formula	space group	case	method	result	observed
Sr3CuFe2O8	Pmmm, #47	-	DFT-r2SCAN	density 5.61 g/cm^3; energy above the convex hull of competing phases 14 meV per atom; E_coh per atom 5.13 eV per atom; D(EF) 0.09 per eV per atom	-
Ni2Ag15O3	P-3m1, #164	-	DFT-PBEsol	mean atomic volume 14.8 Å3/atom	-
CdZnPN3	P21, #4	-	HSEsol	calculated E_gap 3.07 eV	-
SrMn2Sb2	P-3m1, #164	-	DFT-r2SCAN	mean atomic volume 28.3 Å3/atom	-
RbMn4P3	P4/mmm, #123	-	r2SCAN+rVV10	magnetization M 0.00 μ_B/atom	-
NaBO2	P21/c, #14	-	DFT-r2SCAN	mean atomic volume 11.0 Å3/atom	NaBO2 (R-3c): volume = 11.08 Å³/atom (diffraction)
Gd6MnBi2	P-62m	-	DFT-r2SCAN	shear elastic modulus 31 GPa; E 78 GPa	-
La2PtGe6	Cm, #8	-	DFT-r2SCAN	enthalpy of formation -0.63 eV per atom	-
Li2BeH4	R-3, #148	-	DFT-r2SCAN	enthalpy of formation -0.33 eV per atom	-
AgCuF3	Imma	-	DFT-r2SCAN	largest atomic magnetic moment 0.77 Bohr magnetons; net magnetization 0.19 T; Fermi-level spin polarization magnitude 100 %; magnetic energy difference ΔE = E_other − EFM (lowest-energy other order) 20.5 meV per magnetic atom	-
Li3Bi	Pm-3n, #223	-	DFT-HSE06	calculated E_gap 0.76 eV	Li3Bi (Fm-3m): band gap = 0.7 eV (thermal gap)
Gd4Si2Bi	I-42d, #122	-	DFT-r2SCAN	mean atomic volume 26.7 Å3/atom	-
CsCl-type CsI	Pm-3m	-	DFT-HSE06	calculated E_gap 4.79 eV	band gap = 6.3 eV (B2 (CsCl-type))
LaZnSn2	P4/nmm, #129	-	DFT-r2SCAN	mean atomic volume 26.0 Å3/atom	-
CuMn(CO3)2	P-1, #2	start: r²SCAN	G0W0@r2SCAN	fundamental gap from single-shot GW on top of r²SCAN 2.05 eV; minimum spin-conserving direct band gap (r2SCAN+G0W0) 2.08 eV; CBM spin splitting (G0W0, r²SCAN starting point) 2.89 eV; valence band edge spin splitting (G0W0 on r2SCAN) 1.13 eV	-
LuCoNi2B2	P6/mmm	-	DFT-r2SCAN	shear elastic modulus 135 GPa; E 336 GPa	-
LiNi3B2	P6222, #180	-	DFT-r2SCAN	calculated E_gap 0.00 eV	-
Au3In(CN)6	P-31m, #162	-	r2SCANh	magnetization M 0.00 μ_B/atom	-
Li3Ba2NbN4	C2/c	-	r2SCANh	calculated E_gap 3.45 eV	-
KInS2	R-3m, #166	-	DFT-r2SCAN	mean atomic volume 24.0 Å3/atom	KInS2 (C2/c): volume = 27.91 Å³/atom (diffraction)
KZrF5	I-4m2	-	DFT-r2SCAN	calculated E_gap 7.03 eV	-
MnGeAs2	I-42d, #122	-	DFT-r2SCAN	magnetization M 0.00 μ_B/atom	-
CsPb2Br4Cl	I4/mcm, #140	-	r2SCAN+rVV10	mean atomic volume 32.5 Å3/atom	-
Pd3Pb2Te	Cmcm	-	DFT-r2SCAN	mean atomic volume 21.9 Å3/atom	-
RbNb2WRe3Te6	Pm, #6	-	DFT-HSE06	calculated direct band gap 1.19 eV	-
ReRu4B5	Amm2, #38	-	DFT-r2SCAN	magnetization M 0.00 μ_B/atom	-
Ba2ScO3I	P4/nmm, #129	-	r2SCAN+rVV10	magnetization M 0.00 μ_B/atom	-
AgLaF4	I4/mcm, #140	-	DFT-r2SCAN	mean atomic volume 16.0 Å3/atom	-
Na4Fe3SbO8	P43212, #96	-	r2SCAN+U	magnetization M 0.00 μ_B/atom	-
BaTeO3	P21/m, #11	-	HSEsol	calculated E_gap 3.74 eV	optical gap = 3.8 eV (from a Tauc plot for direct transitions, at an unstated temperature, by diffuse reflectance, on a powder)
PbFCl-type EuBrF	-	-	r2SCAN+U, with Eu²⁺ and U = 5 eV	bottom of the unoccupied 4f states (r2SCAN+U) 12.5 eV; energy position of the topmost occupied 4f state from r²SCAN+U 1.9 eV	-
Ba2Mn2CuGaP4	P42/nmc, #137	-	DFT-r2SCAN	mean atomic volume 20.9 Å3/atom	-